chalcopyrite AgGaSe2 (I-42d) by GGA-PBEsol => volume per atom 24.3 Å^3/atom [measured: volume = 24.42 Å³/atom (diffraction)]
InGaSb2P4 (Amm2) by PET-OMat-S (machine-learned potential) => volume per atom 22.2 Å^3/atom
RuPtNiAl3 (P4mm) by GGA-PBEsol => volume per atom 13.1 Å^3/atom
ZrW3S7Se (P3m1) by rVV10 => volume per atom 19.8 Å^3/atom
WMoGeSi3 (Amm2) by DFT-LDA => volume per atom 13.5 Å^3/atom
KLi2P (R3m) by DFT-LDA => volume per atom 22.3 Å^3/atom
BaNi2P2 (I4/mmm), +3.6% biaxial strain in the (001) plane by HSE12 => volume per atom 19.3 Å^3/atom
LaZnAl (Imm2) by HSE => volume per atom 23.3 Å^3/atom
AuInSn2 (P4/mmm) by N12 => volume per atom 23.6 Å^3/atom
Co2In3 (P-3m1) by HSE (remark: doubtful) => volume per atom 19.9 Å^3/atom
IrCoGe4 (P4/mmm) by r²SCAN => volume per atom 15.9 Å^3/atom
ordered CdSe0.8Te0.2 (R3m) by Stillinger-Weber (force field) => volume per atom 28.9 Å^3/atom
Y3Zn2CdIn6 (C2/m), ε_[010] = +1%, uniaxial by GGA-PBEsol => volume per atom 22.3 Å^3/atom
Zn3InAlS6 (R3m) by r²SCAN+D3(BJ) => volume per atom 20.0 Å^3/atom
ordered Ge0.625Si0.375 (R3m) by GFN1-xTB (tight binding) => volume per atom 23.5 Å^3/atom
HfFeIrIn (F-43m) by PET-OMat-S (machine-learned potential) => volume per atom 16.3 Å^3/atom
Ga2BN2P (Imm2) by r²SCAN => volume per atom 11.6 Å^3/atom
Ti3TaO7 (C2221) by GGA-PBEsol => volume per atom 10.4 Å^3/atom
Ti5Pd (Cmmm) by BEEF-vdW => volume per atom 16.6 Å^3/atom
MnRh4 (I4/m) by GGA-PBEsol (remark: not the ground state) => volume per atom 13.3 Å^3/atom
AgPbAlTe3 (Cm) by r²SCAN => volume per atom 34.8 Å^3/atom
lead orthogermanate (P1) by rev-vdW-DF2 => volume per atom 16.6 Å^3/atom
cobalt cyanamide (P63/mmc), (0001) in-plane biaxial strain of -1% by GGA-PBEsol => volume per atom 8.4 Å^3/atom
Ru2CuNi (Pmm2) by MACE-MPA-0 (machine-learned potential) => volume per atom 12.8 Å^3/atom